First-principles data

Formula  Space group  Case  Theory  Remark  Result  measured
Ca1 Cl1 In1 O2  C2/m  Ti_In center, 1 in 6  DFT (r2SCAN)  -  lattice parameter along the a axis 11.08 angstrom; unit cell dimension b 3.928 angstrom; c 8.600 angstrom; average nearest-neighbor distance at the 5-coordinate dopant site 1.940 angstrom; change in cell volume per atom 0.046 %  -
Ba3SrNi2H8  Amm2  -  DFT (PBEsol)  -  mixing energy relative to Sr₂NiH₄ and Ba₂NiH₄ in the I4/mmm structure 5.322 meV per atom  -
TiMnRuAl  F-43m  -  rev-vdW-DF2  -  net magnetic moment μ 0.5 Bohr magnetons per atom  -
Mo5 Pt10 Ta1  Immm  -  hybrid DFT (HSE06)  -  heat of formation -0.3 eV/atom  -
Co1 F6 Os1  R3̄  (112̄0) surface, 10.4 Å film  hybrid DFT (HSE06)  -  ionisation energy 7.9 eV  -
Cr3 Pd7  C2/m  (010) surface, 7.7 Å film  DFT (PBEsol)  not the ground state  near-Fermi-level density of states (DOS, window half-width ≈ 0.2 eV) 1.145 states/eV per atom; electron spin polarization in an energy window around E_F 69.90 %; max. atomic spin moment m_s 3.530 Bohr magnetons  -
2H-tantalum(IV) sulfide  -  Cd_Ta center, 1 in 8  r²SCAN-L  doubtful: the cells may differ in a second way, such as a distortion that only some of them made, so their differences needn't come from the stated change  near-Fermi-level density of states (DOS, window half-width ≈ 0.4 eV) 0.546 states/eV per atom  -
Hf1 P2 Y1  R3̄m  (112̄0) surface, 7.6 Å film  HISS+SOC  doubtful: it includes the strain energy of another functional's geometry  surface energy per unit area 1.7 J m⁻²  -
In2Al3P2As3  Cm  Sn substituting for Al (next to 1 As and 3 P), 1 in 15  r²SCAN+D3(BJ)  -  substitution energy 2.1 eV  -
Ca1 F8 Zn3  Cm  V_F⁰ center (site 2 of 8), 36-atom cell  DFT (r2SCAN)  -  calculated largest spacing between adjacent energy levels near the Fermi level 2.820 eV; calculated HOMO-LUMO energy gap ΔE_HL 0.694 eV  -
GaAlCl₄ (gallium(I) tetrachloroaluminate)  P2₁/c  -  r²SCAN+rVV10  -  heat of formation -1.5 eV/atom  -
Pt4 Si4 Zr3  C2/m  Bi_Si center (next to 6 Pt and 3 Zr), 1 in 12  DFT (r2SCAN)  -  lattice parameter along the a axis 7.953 angstrom; unit cell dimension b 13.26 angstrom; c 4.075 angstrom; average nearest-neighbor distance at the 9-coordinate dopant site 2.856 angstrom; change in cell volume per atom 3.281 %  -
Ir1 Rh1 Sc3 Sn1  I4/mmm  -  SevenNet-0 (machine-learned potential)  -  polycrystalline transverse sound velocity 1.802 km/s; Debye temperature (elastic) 227.5 K  -
Ge3Si2C  P3m1  (11-20) surface, 5.5 Å film  DFT (PBEsol)  -  vacuum work function 4.6 eV  -
Pt1 Rh1  R3̄m  -  DFT (r2SCAN)  -  heat of formation 0.0 eV/atom  -
Al3 Ru2  I4/mmm  (110) surface, 4.3 Å film  DFT (r2SCAN)  -  calculated E_g 0.0 eV  -
cubic titanium(IV) sulfide  -  -  SG4  -  bulk modulus K 52 GPa  TiS2 (P-3m1): bulk modulus = 45.9 GPa (by x-ray diffraction under pressure)
Fe3As  Pm-3n  -  optB88-vdW  -  near-Fermi-level density of states (DOS, window half-width ≈ 0.4 eV) 0.726 states/eV per atom; electron spin polarization in an energy window around E_F -31.24 %; max. atomic spin moment m_s 2.234 Bohr magnetons  -
TiCu2  Cmcm  (100) surface, 7.9 Å film  hybrid DFT (HSE06)  -  near-Fermi-level density of states (DOS, window half-width ≈ 0.4 eV) 0.798 states/eV per atom  -
AgSbTe₂ (silver antimony telluride)  C2/m  (010) surface, 6.5 Å film  DFT (PBEsol)  -  vacuum work function 4.6 eV  -
TiRu2Al  P4/mmm  (110) surface, 6.4 Å film  DFT-LDA  -  vacuum work function 4.9 eV  -
Pd5 Rh1  Cmmm  (010) surface, 11.6 Å film  DFT (PBEsol)  -  surface energy per unit area 1.9 J m⁻²  -
Ag2SiTe3  Imm2  -  DFT (r2SCAN)  -  volume 31 Å³ per atom  -
C5 Hf1 Nb1 Ti3  I4mm  -  DFT (PBEsol)  -  near-Fermi-level density of states (DOS, window half-width ≈ 0.4 eV) 0.236 states/eV per atom  -